Simulation summary

Crystal & Space group & lab value & Theory & Result \\
\hline
Mg2H2SiO5 & Imm2 & - & TPSS & calculated bandgap energy 4.7 eV \\
orthorhombic boron nitride (BN) & Fmm2 & BN (F-43m): volume = 5.91 Å³/atom (diffraction) & DFT-LDA & average volume per atom 9 Å^3/atom \\